vdW-DF3-opt1 predicts that MgGa (P-6m2) has a volume of 19 Å³/atom. Experimentally, MgGa (I41/a) has a volume of 19.16 Å³/atom (diffraction).
LDA gives fluorite-type strontium chloride (Fm3̄m) a volume of 26 Å³/atom. Experiment gives it a volume of 28.30 Å³/atom (diffraction).
r2SCAN gives tetragonal Ca₁₀CuAg (I4/mmm) ((110) biaxial strain, ε = +1.2%) a lowest optical phonon at the zone centre (negative if imaginary) of 47.65 cm⁻¹.
PBEsol predicts that trigonal BaZn₂MgSi₂O₈ (P3̄) has a theoretical band gap of 3.7 eV.
rMS-RPBEl gives rhombohedral ScCuTe₂ (R3m) a formation energy of -0.8 eV/atom.
LDA gives trigonal Co₂InGe₂ (P3̄m1) a density of states within about 0.2 eV of the Fermi level of 0.342 states/eV per atom.
PET-OMAD-S (machine-learned potential) predicts that tetragonal ZrNbMo₂Ge₂ (P4mm) has a lowest optical phonon at the zone centre (negative if imaginary) of 89.22 cm⁻¹.
MACE-MPA-0 (machine-learned potential) predicts that Ca4ZnSe5 (R-3m) has an elastic constant C44 of 23.17 GPa, a Poisson's ratio (Hill average) of 0.371, a longitudinal speed of sound in a polycrystal of 4.103 km/s, a transverse speed of sound in a polycrystal of 1.856 km/s and an elastic Debye temperature of 212.7 K.
r2SCAN predicts that tetragonal Ti₃CuZn₂ (P4/mmm) has a density of states within about 0.2 eV of the Fermi level of 0.644 states/eV per atom, a spin polarisation near the Fermi level of 5.93 % and a largest spin moment on one atom of 0.801 μB.
rVV10 gives trigonal VZr₂S₃Se₃ (P3m1) a formation energy of -1.3 eV/atom.
r2SCAN gives tetragonal AgZn₂GaSe₄ (I4̄2m) (remark: without LO-TO splitting) a highest zone-center phonon of 249 cm-1.
PBEsol predicts that rhombohedral Hg₃S₂Se (R3m) has a formation energy of -0.2 eV/atom.
r2SCAN gives rhombohedral Nb₂Ti₃Ir (R3̄m) a volume of 17 Å³/atom.
HSE06 predicts that hexagonal ScZn₂ (P6/mmm) (biaxially strained by -3% in the (0001) plane, cell otherwise fixed) has a density of states within about 0.2 eV of the Fermi level of 0.457 states/eV per atom, a mean Fermi velocity of 6.418 10⁵ m/s, an energy relative to the unstrained cell of 24.61 meV/atom and a mean in-plane stress, positive in tension of -8.030 GPa.
r2SCAN predicts that trigonal Ti₂NbAlC₂ (P3m1) has a volume of 13 Å³/atom.
r2SCAN predicts that monoclinic ordered In₀.₂Ga₀.₄Al₀.₄N (Cm) has a highest zone-centre vibration of the computed cell of 756.6 cm⁻¹ and an energy of mixing from Ga3Al2N5 and In3Al2N5 in the Imm2 structure of 17.25 meV/atom.